Computed values

Y3PbC [Pm-3m] | GGA-PBEsol | average volume per atom: 22.9 Å^3/atom
O2 Ti1 [P3221] | SevenNet-0 (machine-learned potential) | average volume per atom: 20.1 Å^3/atom [measured: O2 Ti1 (P42/mnm): volume = 10.41 Å³/atom (diffraction)]
SrVS3 [P63/mmc] | GGA-PBE | average volume per atom: 21.0 Å^3/atom
Cd3 O1 Si1 [Pm-3m] | SevenNet-l3i5 (machine-learned potential) | average volume per atom: 19.0 Å^3/atom
O4 Ta1 V1 [Pmmm] | GGA-PBEsol | average volume per atom: 10.9 Å^3/atom
Al1 Pt1 Ta6 [Pm-3] | GGA-PBEsol | average volume per atom: 17.0 Å^3/atom
Al1 Lu1 Ni1 Re1 [F-43m], +3.6% biaxial strain in the (001) plane | PET-MAD-S 1.6 (machine-learned potential) | average volume per atom: 16.2 Å^3/atom
orthorhombic NiGe [Pnma], -2.4% biaxial strain in the (001) plane | MACE-MPA-0 (machine-learned potential) | average volume per atom: 13.5 Å^3/atom [measured: unstrained NiGe (Pnma): volume = 13.40 Å³/atom (diffraction)]
Pd1 Pt3 Si4 [Pm] | GGA-PBE | average volume per atom: 15.3 Å^3/atom
2H-WTe2 [P63/mmc] | PBE+rVV10L | average volume per atom: 25.5 Å^3/atom
Cu1 Mn1 O6 Ti2 [R3] | PET-OMat-S (machine-learned potential) | average volume per atom: 10.8 Å^3/atom
In1 O3 Sc1 [R3c] | MACE-MPA-0 (machine-learned potential) | average volume per atom: 12.6 Å^3/atom
C2 N4 Ti3 Zr3 [Cm], +2% uniaxial strain along [010] | r²SCAN | average volume per atom: 11.2 Å^3/atom
CdZnS2 [P3m1], -1.2% biaxial strain in the (10-10) plane | revPBE | average volume per atom: 23.7 Å^3/atom
Al1 B5 N4 P2 [Cm] | rev-vdW-DF2 | average volume per atom: 12.6 Å^3/atom
wurtzite AlP [P63mc] | LDA | average volume per atom: 20.0 Å^3/atom